DFT results

Calculations on MoPt2-type VNi2 (-1.5% biaxial strain in the (010) plane) with PET-OMAD-S (machine-learned potential) yield a volume of 10.8 Å³ per atom. In the lab, unstrained VNi2 (Immm) shows a volume of 11.57 Å³/atom (diffraction).